DFT results

Compound & Space group & Case & Method & Remark & Result & observed \\
\hline
Sn2ZnSb2 & #156 & - & DFT-LDA & - & near-Fermi-level density of states (DOS, window half-width ≈ 0.2 eV) 0.468 states/eV per atom & - \\
SnPtS3Se & Pm & - & vdW-DF-cx & - & calculated band gap E_g 0.84 eV & - \\
BiSe2 & P-1 & at 1 GPa & r²SCAN+D3(BJ) & - & CBM effective mass 0.16 m₀ & - \\
Sb2SSe2 & P-3m1 & - & r²SCAN+rVV10 & - & stiffness matrix element C33 40.98 GPa; stiffness matrix element C44 9.80 GPa; Poisson's ratio (Hill) 0.286 & - \\
WAs & Pnma & +3% biaxial strain in the (001) plane, other dimensions held & CHGNet 0.3.0 (machine-learned potential) & - & strain energy 21.91 meV per atom; half-trace of the in-plane stress tensor (compression negative) 6.487 GPa & - \\
Mo6Pt7 & #166 & - & hybrid DFT (HSE06) & - & mean atomic volume 15.6 Å³ per atom & - \\
Ru4Ag2CuNi5 & #8 & Cm chemical order, 44% hetero-pairs & PBEsol+DMFT & - & maximum PM-phase persistent d-shell moment 0.555 Bohr magnetons; instantaneous d-shell moment (maximum over sites) 1.639 Bohr magnetons; quasi-particle mass in units of the bare band mass 1.668 & - \\
GeCO4 & #82 & - & DFT (PBEsol) & - & static dielectric constant κ 6.1 & - \\
Na2ThAs2 & #164 & - & DFT (r2SCAN) & - & calculated band gap E_g 1.62 eV & - \\
MnPd & #123 & - & DFT-LDA & - & magnetic moment 0.00 μB/atom & - \\
Ga7AlTe2Se6 & #156 & +2% [1-100] uniaxial strain & HSE06+D3(BJ) & - & calculated band gap E_g 1.39 eV & - \\
Sr2BiSbO2Te3 & #8 & - & HSE12s & - & calculated E_g^dir 1.284 eV & - \\
Ir2CuAl4 & #166 & +1% equibiaxial strain in (0001) & DFT (PBEsol) & - & near-Fermi-level density of states (DOS, window half-width ≈ 0.2 eV) 0.248 states/eV per atom; strain energy 3.128 meV per atom; half-trace of the in-plane stress tensor (compression negative) 3.515 GPa & - \\
Sc6IrCo5 & #65 & +3% [001] uniaxial strain & PBEsol+DMFT & - & maximum PM-phase persistent d-shell moment 0.265 Bohr magnetons; instantaneous d-shell moment (maximum over sites) 1.420 Bohr magnetons; quasi-particle mass in units of the bare band mass 1.484 & - \\
Ga3S4 & C2/m & - & DFT (PBEsol) & - & bulk modulus B 66 GPa & - \\
scrutinyite-type SnO2 & - & +1.2% [001] uniaxial strain & hybrid DFT (HSE06) & - & longest Sn–neighbour distance in the first coordination sphere 2.101 Å; average transverse strain -0.377 % & - \\
Ca2PdAu3In2 & #156 & under biaxial strain of +2% in the (0001) plane, other dimensions fixed & rev-vdW-DF2 & - & near-Fermi-level density of states (DOS, window half-width ≈ 0.2 eV) 0.481 states/eV per atom & - \\
C8H4Br2O2 & #15 & - & r²SCAN+D3(BJ) & - & cell length a 17.16 Å; length of lattice vector b 3.844 Å; c 13.85 Å; density 2.345 g/cm^3; average nearest-neighbor distance ⟨d_NN⟩ 1.282 Å; conventional unit-cell parameter β 115.2 degrees & a = 17.33, b = 3.9, c = 13.887 Å (single crystal, 200 K, single-crystal X-ray diffraction, on the paper's own axes) \\
Na2BePbP2 & #156 & -2% equibiaxial strain in (0001) & DFT (PBEsol) & - & mean atomic volume 20.9 Å³ per atom & - \\
Sc2TaC2 & #15 & under biaxial strain of -3% in the (001) plane, other dimensions fixed & PET-MAD-S 1.6 (machine-learned potential) & - & strain energy 26.09 meV per atom; half-trace of the in-plane stress tensor (compression negative) -10.09 GPa & - \\
USn & Pm-3m & - & PBEsol+SOC & - & magnetic moment 1.44 μB/atom & - \\
Mg2Al2CdS6 & #12 & - & SCAN & doubtful: it includes the strain energy of another functional's geometry & heat of formation -1.27 eV atom⁻¹ & - \\
Cr2CdC & #8 & uud state & HISS & - & near-Fermi-level density of states (DOS, window half-width ≈ 0.4 eV) 0.182 states/eV per atom; spin polarization near E_F 30.76 % & - \\
Mg2Sc2Co & #139 & - & PBEsol+DMFT & - & maximum PM-phase persistent d-shell moment 0.411 Bohr magnetons; instantaneous d-shell moment (maximum over sites) 1.450 Bohr magnetons; quasi-particle mass in units of the bare band mass 1.349 & - \\